First-principles data

With DFT (PBE), we obtain for Ag (Fm-3m) an elastic tensor component C44 of 46.67 GPa. When it is measured, the C44 is 46.1 GPa (single crystal).
Calculations on LaAlO3 (R3m) (on the lattice of InAlO3) with PBE+D3(BJ) yield a nearest-neighbor distance averaged over all atoms of 2.055 angstrom and an average distance from the La site to its 4 nearest neighbors of 2.154 angstrom.
With DFT (PBE), we obtain for W2SSe3 (P-3m1) (remark: doubtful: it includes the strain energy of another functional's geometry) a formation energy from the elements of -0.58 eV atom⁻¹.
Calculations on NbS2 (P63/mmc) with DFT (LDA) yield a V/N of 17.8 Å3/atom.
Calculations on Al5P2As3 (I-4m2) (+1% uniaxial strain along [100]) with DFT (PBEsol) yield a softest optical mode frequency at q = 0 (negative if unstable) of 74.77 1/cm, an average ε∞ of 9.058 and a mean long-wavelength refractive index of 3.010.
Calculations on Hf4VCN4 (R3m) (on the lattice of Hf4ZrCN4) with DFT (PBE) yield a calculated bandgap energy of 0.00 eV.
With DFT (PBE), we obtain for NaPSSe (R3m) (remark: doubtful) a hole effective mass mh* harmonically averaged over directions of 0.777 m0.
With DFT (PBEsol), we obtain for VNiSi (F-43m) a mean density of states in a window of roughly ±0.2 eV centred on EF of 1.324 states/eV per atom, a ⟨vF⟩ of 1.445 10⁵ m/s, a spin polarization around the Fermi energy of 77.69 %, an isotropic shear modulus μ (Hill approximation) of 80.47 GPa, an E_VRH of 210.8 GPa and an elastic tensor component C11 of 270.7 GPa.
With DFT (PBE), we obtain for YNiBi (F-43m) (same cell size and shape as YPtBi) (remark: doubtful: the smearing may have much effect on the result; without LO-TO splitting) a highest phonon wavenumber at q = 0 (without LO–TO splitting) of 136 1/cm.
Calculations on 3C-SiC (F-43m) ([110] axis strained uniaxially by +2%) with GFN1-xTB (tight binding) yield a hole effective mass mh* harmonically averaged over directions of 0.731 m0, a strain energy of 4.821 meV per atom and a tension-positive uniaxial stress of 6.833 GPa. In experiments on unstrained SiC (3C, F-43m), the hole mass is 0.45 m_e.
Calculations on cubic CaTiO3 (Pm-3m) with DFT (PBE) yield an isotropic shear modulus μ (Hill approximation) of 105.2 GPa, an E_VRH of 262.8 GPa, an elastic tensor component C11 of 331.1 GPa, an elastic tensor component C12 of 96.63 GPa and an elastic tensor component C44 of 97.86 GPa. In the lab, CaTiO3 (perovskite, Pnma) shows a shear modulus of 104 GPa (isotropic aggregate).
Calculations on Ti6AlSiC4 (P-6m2) ([1-100] axis strained uniaxially by -1%) with DFT (PBE) yield a lattice parameter a of 3.055 angstrom, a c of 18.22 angstrom, a theoretical density of 4.377 g/cm³, a nearest-neighbor distance averaged over all atoms of 2.211 angstrom, a min. Si–1NN distance of 2.706 angstrom and a longest Si–X distance (X = first-shell neighbor) of 2.709 angstrom. Measurements on unstrained Ti3Si0.5Al0.5C2 (alloy, P63/mmc) find a density of 4.35 g/cm³ (polycrystal, 298 K).
Calculations on HfTiO4 (I41/a) with DFT (r2SCAN) yield a calculated smallest valence-to-conduction band gap at the same k-point of 3.837 eV.
Calculations on BiTeCl (P63mc) ((0001) plane strained biaxially by +2%) with PET-MAD-S 1.6+D3(BJ) (machine-learned potential) (remark: without LO-TO splitting) yield a highest phonon wavenumber at q = 0 (without LO–TO splitting) of 187 1/cm.
Calculations on CdZnO2 (P3m1) with DFT (LDA) yield a formation energy from the elements of -1.38 eV atom⁻¹.
With DFT (r2SCAN), we obtain for NbW2ReSe8 (P3m1) a mean density of states in a window of roughly ±0.4 eV centred on EF of 0.290 states/eV per atom, a spin polarization around the Fermi energy of 38.59 % and a maximum spin magnetic moment on a single atom of 0.698 Bohr magnetons.
Calculations on W2CuPt (Pmm2) with SevenNet-l3i5 (machine-learned potential) (remark: without LO-TO splitting) yield a highest phonon wavenumber at q = 0 (without LO–TO splitting) of 221 1/cm.
Calculations on Bi2OS2 (P4/nmm) with PBE+D3(BJ) yield an isotropic shear modulus μ (Hill approximation) of 31.82 GPa, an E_VRH of 82.86 GPa, an elastic tensor component C11 of 139.9 GPa, an elastic tensor component C12 of 76.22 GPa and an elastic tensor component C13 of 37.52 GPa.
With hybrid DFT (HSE06), we obtain for Ba2SnTiO6 (Pmm2) a calculated bandgap energy of 3.31 eV.
Calculations on Pb5C4Ge (R3m) (at 1.5 GPa) with DFT (LDA) yield a relative change in volume ΔV/V0 of -1.763 %.
With DFT (PBEsol), we obtain for Sn2Ge2SSe3 (R-3m) ((0001) plane strained biaxially by +1.6%) a lattice parameter a of 4.078 angstrom, a c of 39.10 angstrom, a theoretical density of 5.763 g/cm³, a nearest-neighbor distance averaged over all atoms of 2.840 angstrom, a min. Se–1NN distance of 2.817 angstrom and a longest Se–X distance (X = first-shell neighbor) of 2.956 angstrom.
With PBE0@PBE, we obtain for Ge2SSe (Pmn21) ((010) plane strained biaxially by -1%) a calculated smallest valence-to-conduction band gap at the same k-point of 2.203 eV. Measurements on unstrained Ge2SSe (alloy, Pnma) find a smallest direct gap of 1.38 eV (polarised absorption and photoreflectance).
With DFT (PBE), we obtain for tetragonal PbTiO3 (P4mm) ((001) plane strained biaxially by +0.5%) a strain energy of 0.360 meV per atom and an average in-plane stress (tensile positive) of 0.759 GPa.
With DFT (LDA), we obtain for Sr3ZrHfTiO9 (Amm2) (at 10 GPa) a longest Zr–X distance (X = first-shell neighbor) of 2.056 angstrom and a relative change in volume ΔV/V0 of -4.811 %.